Computed values

| compound | symmetry | functional | E$_{form}$ [eV atom⁻¹] | experiment |
|---|---|---|---|---|
| tetragonal LiCuBr$_{2}$ | I4$_{1}$/amd | r²SCAN+rVV10 | -0.95 | - |
| cubic AcRh$_{3}$B | Pm-3m | r²SCAN+rVV10 | -0.65 | - |
| Li2Er4H4S5 | R-3m | GGA-PBEsol | -1.58 | - |
| tetragonal PdBi$_{2}$ | - | r²SCAN+rVV10 | -0.17 | - |
| orthorhombic Pd$_{3}$PtSe | Cmcm | r²SCAN | -0.13 | - |
| monoclinic InAlI$_{4}$ | C2/m | HSE06+D3 | -0.56 | - |
| orthorhombic YBS$_{3}$ | Pna2$_{1}$ | r²SCAN+rVV10 | -1.45 | - |
| tetragonal VRe$_{2}$Si$_{2}$ | P4/mmm | r²SCAN | -0.39 | - |
| B2 ZrPd | - | r²SCAN+rVV10 | -0.57 | ZrPd (Cm): formation enthalpy = -122.6 kJ/mol (high-temperature mixing calorimetry at 1400 K) |
| γ-TiAl | P4/mmm | r²SCAN | -0.44 | formation enthalpy = -72.7 kJ/mol |
| Ti5Rh4Bi2 | I4/mmm | r²SCAN+rVV10 | -0.58 | - |
| SrAlH4I | P-1 | r²SCAN | -0.61 | - |
| BSe | R3m | r²SCAN+rVV10 | -0.21 | - |
| 2H delafossite YCuO$_{2}$ | - | BEEF-vdW | -2.45 | - |
| BeSiN2 | P41212 | r²SCAN | -1.37 | - |
| BaSb2 | Cmcm | GGA-PBE | -0.69 | - |
| monoclinic NaTeF$_{5}$ | Cm | r²SCAN | -2.50 | - |
| orthorhombic GeS | Pnma | HSE06+D3 | -0.32 | formation enthalpy = -69 kJ/mol (orthorhombic) |
| L12 Ni$_{3}$Si | - | r²SCAN | -0.44 | formation enthalpy = -35.5 kcal/mol (298 K) |
| fluorite CaF$_{2}$ | - | r²SCAN+rVV10 | -4.29 | formation enthalpy = -1215 kJ/mol (298.15 K) |
| LiBaPt2Al2 | P-3m1 | r²SCAN+rVV10 | -0.88 | - |
| orthorhombic Na$_{4}$MgHgF$_{8}$ | Immm | r²SCAN+rVV10 | -2.83 | - |
| rhombohedral CaMo$_{2}$N$_{3}$ | R3m | r²SCAN+rVV10 | -0.87 | - |
| monoclinic Na$_{3}$AlTe$_{3}$ | C2/c | r²SCAN+rVV10 | -0.94 | - |